Compound; Symmetry; Case; Method; Remark; Result; experiment
MoNb5Sn2; No. 115; neutral V(Sn), 32-atom cell, chemical potentials of the pure elements; r2SCAN; -; defect formation energy 4.80 eV; -
S4Te2W3; No. 8; -; r2SCAN+D3(BJ); doubtful; me* 0.52 m₀; -
InGaNAs; Pmc21; (110) surface, 6.6 Å film; HSE06; -; valence band maximum below the vacuum level 5.61 eV; -
HfTi2GeO8; Pm; -; HSE06; -; "calculated largest gap near EF 4.589 eV; calculated HOMO-LUMO gap 4.589 eV"; -
MgCd3Te4; Cm; (010) surface, 9.2 Å film; r2SCAN; -; valence band maximum below the vacuum level 5.80 eV; -
B19 PtV; -; -; HSEsol; -; calculated E_gap 0.00 eV; -
ScZr4In5; P4/mmm; -; PET-OMat-S (machine-learned potential); -; incompressibility 86 GPa; -
C2Hf3NbSi2; No. 156; -; r2SCAN; -; volume 15.0 Å^3/atom; -
MoN2W2Zr; No. 99; (110) surface, film 4.3 angstroms in thickness; r2SCAN+rVV10; -; work function 4.01 eV; -
CaGaGePd2; No. 129; (100) surface, film 8.3 angstroms in thickness; HSE06; -; calculated E_gap 0.00 eV; -
antiperovskite CCo3Sn; -; -; PBEsol; doubtful: the average over energy may be far from the value at the Fermi level itself, and can even change the other way; mean density of states in a window of roughly ±0.4 eV centred on EF 0.835 states/eV per atom; -
CrPd4; I4/m; (110) surface, 4.3 Å film; HISS; "not the ground state; doubtful: it includes the strain energy of another functional's geometry"; surface energy γ 1.52 J m⁻²; -
Al5Co4Ru; No. 123; (110) surface, film 8.1 angstroms in thickness; r2SCAN; -; mean density of states in a window of roughly ±0.2 eV centred on EF 0.697 states/eV per atom; -
In2MgP2; No. 194; -; MS0; doubtful: it includes the strain energy of another functional's geometry; formation energy from the elements -0.29 eV/atom; -
epsilon-iron; -; Be(Fe), substitution level 1/36; PBEsol; doubtful: it relaxed to a cell whose proportions differ from the given one's by over 8%; substitution energy E_sub 0.02 eV; -
BiSb2GaTe6; Cm; neutral Te vacancy (site 4 of 6), 30-atom cell; HSE06; doubtful: the average over energy may be far from the value at the Fermi level itself, and can even change the other way; mean density of states in a window of roughly ±0.4 eV centred on EF 0.248 states/eV per atom; -
AlCo3; No. 187; (11-20) surface, film 7.7 angstroms in thickness; WC; -; "mean density of states in a window of roughly ±0.2 eV centred on EF 0.955 states/eV per atom; DOS spin polarization near EF -56.57 %; largest local spin magnetic moment μ_spin 1.843 μ_B"; -
Ag3Sc3Se2Te4; No. 12; -; PET-MAD-S 1.6+D3(BJ) (machine-learned potential); -; incompressibility 60 GPa; -
FeIn2O4; I41/amd; Cu substituting for Fe, 1 in 4; PBEsol; -; "unit-cell parameter a 6.319 Å; cell parameter along the c axis 8.949 Å; average nearest-neighbor distance at the 4-coordinate dopant site 2.072 Å; relative change in mean atomic volume -0.391 %"; -
KLiO; No. 64; (001) surface, film 12.8 angstroms in thickness; HISS; -; CBM depth below vacuum 1.54 eV; -
AgIn2Ni2; No. 156; (11-20) surface, film 8.6 angstroms in thickness; HSE06; doubtful; mean density of states in a window of roughly ±0.2 eV centred on EF 0.440 states/eV per atom; -
Cr3Si; Pm-3n; Cd substituting for Cr, 1 in 24; HSE06; -; mean density of states in a window of roughly ±0.4 eV centred on EF 0.496 states/eV per atom; -
delafossite copper gallium oxide; -; vanadium dopant on a Ga site, dopant: V, 25%; HSE06; -; "calculated largest gap near EF 2.327 eV; calculated HOMO-LUMO gap 2.327 eV; net spin magnetization integrated over the cell 2 μ_B; largest local spin magnetic moment μ_spin 1.865 μ_B"; undoped CuGaO2 (R-3m): band gap 2.55 eV (powder, optical absorption)
Sn5SiN8; R-3m; -; PBEsol; -; me* 0.12 m₀; -
GeRuTa; No. 187; (11-20) surface, film 10.6 angstroms in thickness; WC; -; mean density of states in a window of roughly ±0.2 eV centred on EF 0.852 states/eV per atom; -
AlCu2Sc3; No. 123; neutral Al(Sc) (8-fold site), 24-atom cell, chemical potentials of the pure elements; PET-MAD-S 1.6 (machine-learned potential); -; defect formation energy 0.15 eV; -
AuGa2InLa; -; (100) slab, approximately 9 Å in thickness, {100}-oriented in the parent tetragonal frame, tin in place of the outermost gallium; r2SCAN; -; calculated E_gap 0.00 eV; -
AlInO3; No. 161; -; r2SCAN; -; calculated E_gap 3.14 eV; -
BaGaAl; P-6m2; (11-20) surface, 13.3 Å film; r2SCAN; -; surface energy γ 0.89 J m⁻²; -
CuTi6Zn; No. 123; neutral Cu(Zn), 32-atom cell, chemical potentials of the pure elements; BEEF-vdW; doubtful: it includes the strain energy of another functional's geometry; defect formation energy 0.50 eV; -
famatinite-type InGa3P4; I-42m; Cd substituting for In, 1 in 4; PBEsol; -; "calculated largest gap near EF 1.261 eV; calculated HOMO-LUMO gap 0.000 eV"; -
In2S4Te; No. 87; (100) surface, film 7.3 angstroms in thickness; HLE17; -; CBM depth below vacuum 5.20 eV; -